DFT results

Ni₂SnSb (P6̄m2, no. 187) by MS1 => cell volume per atom 16.7 Å^3/atom
Mg₂HfZrRh₂Ga₂ (P4̄m2, no. 115) by r2SCAN => cell volume per atom 17.0 Å^3/atom
CdHg2ZnTe4 (R3m) by LDA => cell volume per atom 32.6 Å^3/atom
SrCaPd8Sn4 (I422) by PBEsol => cell volume per atom 19.5 Å^3/atom
CsSbN₂ (Fd3̄m, no. 227), pressure: 2 GPa by r2SCAN+D3(BJ) => cell volume per atom 21.4 Å^3/atom
Nb₅Ni (Cmmm, no. 65) by MACE-MPA-0 (machine-learned potential) => cell volume per atom 17.0 Å^3/atom [expt.: Nb5Ni (Fd-3m): volume = 16.44 Å³/atom (diffraction)]
Mg₂AlSi₂ (Immm, no. 71), -0.8% uniaxial strain parallel to [010] by r2SCAN+D3(BJ) => cell volume per atom 17.5 Å^3/atom
Ru₇Pt (Fmm2, no. 42), -1% uniaxial strain parallel to [010] by PET-MAD-S 1.6 (machine-learned potential) => cell volume per atom 13.7 Å^3/atom